Calculations on hexagonal Mo₃C₂Si (P6₃/mmc) with SevenNet-l3i5 (machine-learned potential) yield a volume of 12.1 Å³ per atom.

Calculations on NbMo3Se8 (Pmm2) (+1.5% uniaxial strain along [001]) with r2SCAN+D3(BJ) yield a longest distance from Nb to its first shell of neighbours of 2.590 Å and a mean transverse strain of -0.316 %.

With PBE, we obtain for orthorhombic Hf₃ZrO₈ (Amm2) ((001)-plane biaxial strain: +0.75%) an energy relative to the unstrained cell of 1.987 meV/atom and a mean in-plane stress, positive in tension of 4.094 GPa.

With r2SCAN, we obtain for B1 indium monoselenide a density of states within about 0.2 eV of the Fermi level of 0.484 states/eV per atom and a mean Fermi velocity of 8.449 10⁵ m/s.

With revPBE, we obtain for HfSnN2F2 (P-4m2) a mean electron mass of 0.35 electron masses.

Calculations on tetragonal TiIrO₄ (I4̄m2) with PBE yield a volume of 12.2 Å³ per atom.

With TPSS, we obtain for orthorhombic InGa₂AlSb₄ (Pmm2) (at 4 gigapascals) a calculated band gap of 0.64 eV.

Calculations on trigonal WMoS₃Se (P3m1) ((0001)-plane biaxial strain: +1.2%) with PET-OMat-S+D3(BJ) (machine-learned potential) yield a volume of 18.4 Å³ per atom.

With r2SCAN+D3(BJ), we obtain for orthorhombic BeBrCl (Ima2) a calculated smallest direct gap of 6.459 eV.

Calculations on RuCoNiSi6 (P3m1) (+2% uniaxial strain along [11-20]) with PBE yield a lattice constant a of 3.852 Å, a lattice constant c of 9.569 Å, a density of 5.155 g/cm³, a mean distance to the nearest neighbour of 2.336 Å, a shortest distance from Ru to its first shell of neighbours of 2.401 Å and a longest distance from Ru to its first shell of neighbours of 2.507 Å.

Calculations on tetragonal Re₂MoO₉ (P4/mmm) ((110)-plane biaxial strain: +4.5%, cell clamped out of plane) with LDA yield a mean distance to the nearest neighbour of 1.918 Å, a shortest distance from Mo to its first shell of neighbours of 1.920 Å and a longest distance from Mo to its first shell of neighbours of 2.022 Å.

Calculations on orthorhombic RuCoPtNi (Pmmm) with PBE yield a density of 13.24 g/cm³, a mean distance to the nearest neighbour of 2.597 Å, a lattice constant a of 3.589 Å, a lattice constant b of 3.754 Å, a lattice constant c of 3.853 Å and a mean distance from the Pt site to its 12 nearest neighbours of 2.640 Å.

Calculations on tetragonal CdSn₃O₄ (P4mm) (fixed MgSn₃O₄ cell) with LDA yield a calculated smallest direct gap of 1.108 eV.

Calculations on tetragonal LaFePtGe₂ (I4̄m2) ((001)-plane biaxial strain: +3%, cell clamped out of plane) with MACE-MPA-0 (machine-learned potential) yield an energy relative to the unstrained cell of 18.17 meV/atom and a mean in-plane stress, positive in tension of 4.858 GPa.

Calculations on monoclinic SiO₂ (silica) (C2/c) with AM05 (remark: doubtful) yield a hole mass (harmonic mean over directions) of 2.117 m_e.

With r2SCAN, we obtain for Cr3MnSe4 (P2/m) (+3.6% uniaxial strain along [100]) a density of states within about 0.2 eV of the Fermi level of 0.683 states/eV per atom, a spin polarisation near the Fermi level of -20.08 % and a largest spin moment on one atom of 4.059 μB.

Calculations on Ge6SiO8 (P63mc) with PBE (remark: doubtful) yield a mean electron mass of 0.59 electron masses.

Calculations on orthorhombic CoNiB (Ima2) with PET-OMat-S (machine-learned potential) yield a volume of 8.7 Å³ per atom.

Calculations on Sn2Pb3Si3 (R3m) (-2% biaxial strain in the (0001) plane) with PBE yield a strain normal to the (0001) plane of 1.095 %.

With PBEsol, we obtain for an isolated sheet of Ta₄SeO (remark: doubtful) a work function of 3.76 eV.

Calculations on NbP (I41md) (-1% biaxial strain in the (001) plane) with PET-OMat-S (machine-learned potential) yield a volume of 16.0 Å³ per atom.

Calculations on wurtzite SiGe (P6₃mc) ((0001)-plane biaxial strain: -2.4%, cell clamped out of plane) with PET-OMat-S (machine-learned potential) yield an energy relative to the unstrained cell of 15.76 meV/atom and a mean in-plane stress, positive in tension of -5.058 GPa.

In experiments on InAs (F-43m), the volume is 27.79 Å³/atom (diffraction). Calculations on WZ indium arsenide with PBEsol yield a volume of 28.2 Å³ per atom.

Calculations on MgPtTiO4 (Imma) (+1% uniaxial strain along [001]) with PBEsol yield an energy relative to the unstrained cell of 0.305 meV/atom and a uniaxial stress, positive in tension of 0.960 GPa.

In the lab, BaS (Fm-3m) shows a volume of 32.58 Å³/atom (diffraction). With rSCAN, we obtain for rock salt barium sulfide (Fm3̄m) a volume of 33.4 Å³ per atom.

With SevenNet-l3i5 (machine-learned potential), we obtain for monoclinic ScAlSi₂O₇ (C2) ((100)-plane biaxial strain: +1.5%) a volume of 10.9 Å³ per atom.

With WC, we obtain for orthorhombic V₂RuCoSi₂ (Pmn2₁) (under +2.4% shear between [010] and [001]) a density of states within about 0.4 eV of the Fermi level of 0.932 states/eV per atom, an energy relative to the unstrained cell of 2.377 meV/atom and a shear stress of 2.541 GPa.

Calculations on orthorhombic Mg₃ZnO₄ (Pmmm) with PBE yield a lowest optical phonon at the zone centre (negative if imaginary) of 144.7 cm⁻¹ and a mean electronic relative permittivity of 3.643.

Calculations on trigonal Zn₂STe (P3m1) with PBEsol yield a lowest optical phonon at the zone centre (negative if imaginary) of 48.61 cm⁻¹.

With PBEsol, we obtain for monoclinic TaVO₅ (P2/m) a calculated smallest direct gap of 1.564 eV.

With PBEsol, we obtain for tetragonal InAlSb₂ (P4̄m2) ((110)-plane biaxial strain: -1%) a mean electron mass of 0.04 electron masses.

Calculations on HfZr2NbN4 (R3m) (+0.75% uniaxial strain along [0001]) with r2SCAN yield a volume of 11.7 Å³ per atom.